Calculated properties

r²SCAN gives Pd2Si (P4/nmm) a volume of 15 Å³/atom. Experiment gives Pd2Si (P-62m) a volume of 13.94 Å³/atom (diffraction).
LDA predicts that indium telluride (In$_{2}$Te) (P$\bar{3}$m1) has a volume of 28 Å³/atom.
r²SCAN gives ordered Mg$_{0.75}$Zn$_{0.25}$S$_{0.75}$Te$_{0.25}$ (Pmm2) a volume of 24 Å³/atom.
r²SCAN predicts that PdAu$_{5}$Cu$_{8}$ intermetallic (Cmmm) has a volume of 14 Å³/atom.